Calculated properties

When MgZrSiO5 [Cc, monoclinic] is calculated with B3LYP, the calculated band gap E_g is 6.35 eV. We ran HSE06 on LaLu2Zn [P4mm, tetragonal] and found that its calculated band gap E_g is 0.00 eV. When IrSbP [P2_1/c, monoclinic] (biaxially strained by +3% in the (001) plane) is calculated with HSE06, the calculated band gap E_g is 1.28 eV. We ran PBEsol0 on KBrCl2 [R-3m] (+4.5% shear strain between [1-100] and [0001]) and found that its calculated band gap E_g is 4.58 eV. When In2AlN3 [P3m1, trigonal] is calculated with HSE06, the calculated band gap E_g is 1.41 eV. We ran HSE06 on MgZn2SeTeS [Cm, monoclinic] and found that its calculated band gap E_g is 2.08 eV. When Sc3AlN4 [Pm-3m, cubic] (at p = 8 GPa) is calculated with LC-ωPBE, the calculated band gap E_g is 6.26 eV. When LuTaN2 [P6_3/mmc, hexagonal] is calculated with r2SCAN, the calculated band gap E_g is 0.00 eV. We ran r2SCAN on Si5CGe4 [I-4m2] (+1.2% shear strain between [110] and [001]) and found that its calculated band gap E_g is 0.00 eV. We ran HSE06 on Pb2Sn2S3Se [R-3m, rhombohedral] (-4.5% [0001] uniaxial strain) and found that its calculated band gap E_g is 0.00 eV. We ran r2SCAN on half-Heusler ZrPdSn (biaxially strained by -1% in the (111) plane) and found that its calculated band gap E_g is 0.53 eV. We ran HSE06 on ZrMoN [P4/nmm, tetragonal] (+1% [110] uniaxial strain, lateral dimensions fixed) and found that its calculated band gap E_g is 0.00 eV. When LaBr2I [Cmcm, orthorhombic] is calculated with GW (G0W0 from HSE06), the calculated band gap E_g is 4.11 eV. When CaSn2O5 [C2/c, monoclinic] is calculated with r²SCANh, the calculated band gap E_g is 3.12 eV. When Sn3S2Se [P4/mmm] is calculated with HSE06, the calculated band gap E_g is 0.00 eV. When Li5Ni [P-62m, hexagonal] is calculated with TPSS, the calculated band gap E_g is 0.00 eV. When Mo2GaC [P6_3/mmc, hexagonal] (in the Hf2GaC lattice) is calculated with PBEsol+DMFT, the calculated band gap E_g is 0.00 eV. In the lab, unstrained Mo2GaC (MAX phase) shows a band gap of 0 eV (a metal, no gap). We ran B3PW91 on K2HfTeO6 [Fm-3m, cubic] (-1.2% [001] uniaxial strain) and found that its calculated band gap E_g is 4.56 eV. When zincblende aluminum monophosphide (biaxially strained by -0.5% in the (110) plane) is calculated with r2SCAN, the calculated band gap E_g is 1.86 eV. Experiment gives unstrained AlP (F-43m) a band gap of 2.52 eV. We ran HSE06 on Sr3ZnGa3Si2 [P-62m, hexagonal] and found that its calculated band gap E_g is 0.00 eV. When ilmenite-type ZnTiO3 [R-3] (+0.75% uniaxial strain along [0001]) is calculated with r2SCAN, the calculated band gap E_g is 3.48 eV. In the lab, unstrained ZnTiO3 (R-3) shows a band gap of 3.06 eV. We ran HSE06 on Cu4Si [I4/m] (+2.25% uniaxial strain along [001]) and found that its calculated band gap E_g is 0.00 eV. When calcium pyrovanadate [P-1, triclinic] (+2% equibiaxial strain in (001), other strain components zero) is calculated with HSEsol, the calculated band gap E_g is 4.43 eV. As measured, unstrained Ca2V2O7 (P-1) has a band gap of 2.67 eV (powder, UV-visible absorption edge). When Zr2Ag3 [P4/nmm, tetragonal] (biaxially strained by +2% in the (100) plane) is calculated with LDA, the calculated band gap E_g is 0.00 eV.